Calculated properties

According to MACE-MPA-0 (machine-learned potential), rhombohedral ordered In₀.₅Ga₁.₅O₃ in R3̄, No. 148 has an E_f of -1.89 eV/atom. At the r2SCAN level, RhPtCu3Al10 in Pm shows an E_f of -0.33 eV/atom. According to PBE, trigonal InGa₂P₃ in P3m1, No. 156 (-3.6% biaxial strain parallel to (112̄0)) has a total energy per atom referenced to zero strain of 28.73 meV atom⁻¹ and a half-trace of the in-plane stress tensor (compression negative) of -5.771 GPa. At the PBEsol level, cubic LaFe₄P₁₂ in Im3̄, No. 204 ((001) in-plane biaxial strain of +1%, no out-of-plane cell relaxation) shows an average nearest-neighbor distance of 2.279 Å, a shortest center-to-vertex distance in the Fe coordination polyhedron of 2.230 Å and a longest Fe bond length in the first coordination shell of 2.242 Å. According to rSCAN, orthorhombic GeSi₅ in Cmc2₁, No. 36 has a V/N of 22.0 Å³ per atom. According to CHGNet 0.3.0 (machine-learned potential), B2 CsCl (-1.5% biaxial strain parallel to (001)) has a V/N of 37.0 Å³ per atom. As measured, unstrained CsCl (Pm-3m) has a volume of 35.04 Å³/atom (diffraction). According to PBE, rhombohedral ordered Hg₃P₀.₅As₁.₅ in R3̄m, No. 166 has an E_f of 0.23 eV/atom. At the PBEsol level, orthorhombic BaPbZr₂O₆ in Pmm2, No. 25 (uniaxial strain ∥ [001]: +1.6%) shows a V/N of 14.7 Å³ per atom. According to PBE+U, orthorhombic KGdAsP in P2₁2₁2₁, No. 19 has an E_f of -0.77 eV/atom. According to HSEsol, orthorhombic SrAl₂HfO₆ in Imm2, No. 44 has a calculated direct band gap of 5.513 eV. According to HSE06@PBE, WMoSe4 in P-6m2 (+1% biaxial strain in the (0001) plane) has a calculated direct band gap of 1.821 eV. Experimentally, unstrained WMoSe4 (alloy, P63/mmc) has a smallest direct gap of 1.56 eV (optical absorption at room temperature). According to r2SCAN+D4, monoclinic Ga₃AlP₂As₂ in Cm, No. 8 has a minimum optical phonon frequency ω_min at the Γ point (imaginary modes negative) of 69.94 1/cm, a ⟨ε_∞⟩ of 9.580 and a directionally averaged long-wavelength refractive index of 3.095.